First-principles data

GeZrO4 [P-4m2]
functional: PBE
atomic volume: 11 Å3/atom
experiment: GeZrO4 (I41/a): volume 10.41 Å³/atom (diffraction)

double perovskite Cs2InBiBr6 [Fm-3m]
functional: PBE
Poisson's ratio (Voigt–Reuss–Hill average): 0.342
isotropic aggregate VP: 2.618 km/s
S-wave velocity of the polycrystalline material: 1.283 km/s
Debye temperature derived from elastic moduli: 124.1 K

rhombohedral ZnMg₄O₅ [R3̄m, No. 166]
functional: SevenNet-0 (machine-learned potential)
remark: without LO-TO splitting
highest optical phonon frequency at Γ: 590 1/cm

tetragonal Mg₅S₄Te [I4̄m2, No. 119]
functional: PET-OMat-S (machine-learned potential)
atomic volume: 25 Å3/atom

cubic Al₄Mn [Im3̄m, No. 229]
functional: LDA
net magnetic moment μ: 0.0 μ_B/atom

Al4P3As [P-4m2]
functional: PBE
a: 3.934 Å
c: 11.11 Å
volumetric mass density: 2.663 g/cc
average nearest-neighbor distance: 2.400 Å
shortest As nearest-neighbour distance: 2.454 Å
distance from As to its farthest first-shell neighbor: 2.454 Å

rhombohedral CoRuSi₄ [R3̄m, No. 166], P = 10 GPa
functional: PBEsol
atomic volume: 13 Å3/atom

monoclinic Ti₃SrBa₂O₉ [Pm, No. 6]
functional: LDA
CBM effective mass: 0.78 m_e

TiSnS4 [P-3m1], +1.6% biaxial strain in the (0001) plane
functional: PBE+D3(BJ)
theoretical smallest valence-to-conduction band gap at the same k-point: 0.390 eV

trigonal AlAgCo [P3m1, No. 156]
functional: EAM (force field)
atomic volume: 15 Å3/atom

LiPd2Sn [Fm-3m]
functional: LDA
theoretical band gap Eg: 0.0 eV

marcasite-type ruthenium diarsenide [Pnnm, No. 58], uniaxially strained by +1.5% along [010]
functional: PBEsol
distance from Ru to its farthest first-shell neighbor: 2.471 Å
average lateral strain: -0.272 %